formula & symmetry & system & theory & volume [Å³/atom] & experimental value \\
\hline
Zr₂N₂Te & Immm & +1% biaxial strain in the (001) plane & HSE06 & 19.7 & - \\
indium monosulfide (InS) & I4/mmm & - & WC & 21.6 & InS (Pnnm): volume = 23.29 Å³/atom (diffraction) \\
intermetallic Ag₈Sn & I4/mmm & - & PET-OMAD-S (machine-learned potential) & 17.3 & - \\
Pb₂Sn₂AsSb₃ & C2/m & - & LDA & 27.8 & - \\
TiGe2O6 & P-31m & - & MACE-MPA-0 (machine-learned potential) & 9.9 & - \\
intermetallic AgCu & R3̄m & -1.5% uniaxial strain along [0001] & MEAM (force field) & 14.7 & - \\
K₄ZnAsP & R3m & - & PBEsol & 34.3 & - \\
HfTiSSe3 & Pm & - & r²SCAN+D3(BJ) & 22.8 & - \\
yttrium indium chloride YInCl₆ & C2 & - & r²SCAN+D3(BJ) & 28.1 & - \\
yttrium gallium aluminum nitride YGa₂AlN₄ & I4̄ & - & HSE06 & 12.6 & - \\
Ir3P2 & P-4m2 & - & HSE06 & 14.2 & - \\
intermetallic HfMn₃Ga₈ & P3m1 & at 1.5 GPa & SevenNet-l3i5 (machine-learned potential) & 16.1 & - \\
C₄O₂Se₄ & P2₁/c & at 3 GPa & r²SCAN+D3(BJ) & 16.2 & - \\
scandium oxide Sc₂O & P3̄m1 & - & SCAN+rVV10 & 15.5 & - \\
full-Heusler TiRu₂Si & - & - & PET-OMat-S (machine-learned potential) & 13.5 & - \\
intermetallic TiMo₃Al₈ & Pm & - & PBEsol & 15.5 & - \\
intermetallic MoPd₁₂ & Im3̄ & - & PBEsol & 15.1 & - \\
AsNS₂F₆ & C2/m & at 4 GPa & PET-OMat-S+D3(BJ) (machine-learned potential) & 13.7 & - \\
L12 TiPt₃ & - & -3% uniaxial strain along [110] & PBEsol+D3(BJ) & 14.2 & unstrained TiPt3 (Pm-3m): volume = 14.80 Å³/atom (diffraction) \\
Pb3MoO6 & C2/m & - & PET-MAD-S 1.6 (machine-learned potential) & 15.5 & - \\
foordite (tin niobate) & - & -1.2% uniaxial strain along [100] & r²SCAN & 12.9 & unstrained SnNb2O6 (C2/c): volume = 12.87 Å³/atom (diffraction) \\
Y3CuSe6 & P-1 & +1% uniaxial strain along [001] & PET-MAD-S 1.6 (machine-learned potential) & 25.5 & - \\
intermetallic Ru₄CoIr₇ & C2 & -2.4% uniaxial strain along [010] & HSE06 & 13.2 & - \\
intermetallic Y₃Rh₂ZnAu₂ & Ama2 & - & PBEsol & 19.9 & - \\
TaSn2S6 & R-3 & - & rVV10 & 23.3 & - \\
strontium magnesium iridium silicide SrMg₂Ir₄Si₄ & I4̄2m & - & MACE-MPA-0 (machine-learned potential) & 18.3 & - \\
CaFeNiSi2 & I-4m2 & -3% biaxial strain in the (001) plane & HSE06 & 14.3 & - \\
Ca₂SF₂ & P3̄m1 & - & r²SCAN & 17.3 & - \\
yttrium lutetium gallium oxide Y₆LuGaO & F4̄3m & - & rMS-RPBEl & 26.7 & - \\
Ta₅CN₄ & R3̄m & at 3 GPa & MACE-MPA-0 (machine-learned potential) & 10.9 & - \\
PbBe₃S₃Se & Pmm2 & - & LDA & 18.1 & - \\
wurtzite Si₀.₅Ge₀.₅ & P6₃mc & - & TPSS & 21.1 & - \\